crystal; space group; theory; volume [Å³/atom]; measured
epsilon-Bi2O3; Pccn; DFT (PBEsol); 17.6; volume = 17.62 Å³/atom (293 K, diffraction)